PET-MAD-S 1.6 (machine-learned potential) run on InB3As4 [P-43m, #215] (remark: without LO-TO splitting) finished: top zone-centre optical mode = 607 cm^-1
DFT-LDA run on wurtzite silicon carbide, (0001)-plane biaxial strain: +0.75% finished: CBM effective mass = 0.35 m₀ [experiment: unstrained SiC (phase not stated): electron mass 0.6 m_e (mean value)]
DFT (PBE) run on Li3Mn14Ag [Cm] finished: lattice constant a = 11.65 angstrom, b-axis length = 8.692 angstrom, c lattice constant = 4.569 angstrom, cell angle beta (conventional cell) = 98.30 degrees
DFT (PBEsol) run on Ag2PtH2 [Immm, #71], ε_[010] = +1.5%, uniaxial finished: DOS within ~0.2 eV of E_F = 0.153 states/eV per atom, E_strained − E_unstrained = 0.212 meV per atom, uniaxial stress (tension positive) = 0.398 GPa
r2SCAN meta-GGA run on germanium finished: K_0 = 71 GPa [experiment: bulk modulus 77 GPa (298 K)]
DFT (PBEsol) run on WRu3O8 [R-3, #148], (0001)-plane biaxial strain: +1.6% finished: lattice constant a = 6.943 angstrom, c lattice constant = 8.390 angstrom, ρ = 8.749 g/cm^3, mean nearest-neighbor separation = 1.987 angstrom, smallest first-neighbour distance of tungsten = 1.978 angstrom, d_max from W to its first coordination shell = 1.978 angstrom
DFT (PBE) run on defect chalcopyrite ZnGa2Se4 [I-4], -2% biaxial strain in the (001) plane finished: directional harmonic mean hole mass ⟨1/m_h*⟩⁻¹ = 0.267 m₀
DFT (PBE) run on SnTiS4 [Imma, #74], (100)-plane biaxial strain: +1.5% finished: lattice constant a = 6.943 angstrom, b-axis length = 7.547 angstrom, c lattice constant = 10.54 angstrom, ρ = 3.546 g/cm^3, mean nearest-neighbor separation = 2.487 angstrom, smallest first-neighbour distance of sulfur = 2.441 angstrom
PET-MAD-S 1.6 (machine-learned potential) run on ordered Ga1.5Al1.5N2As [Pmm2, #25] finished: average volume per atom = 14.1 Å^3/atom
MACE-MPA-0 (machine-learned potential) run on tantalum nitride [P6_3/mmc, #194] finished: average volume per atom = 10.9 Å^3/atom [experiment: volume 9.89 Å³/atom (diffraction)]
r2SCAN meta-GGA run on MgZn2-type Fe2Sc, (10-10)-plane biaxial strain: -3% finished: magnetization M = 1.04 Bohr magnetons per atom [experiment: unstrained Fe2Sc (P63/mmc): net moment 0.967 μB/atom (at 4.2 K, by magnetometry)]
r2SCAN meta-GGA run on ordered Sn0.4Si0.1Ge0.5 [Imm2, #44], ε_[010] = -1.5%, uniaxial finished: d_max from Sn to its first coordination shell = 2.772 angstrom, average lateral strain = 0.344 %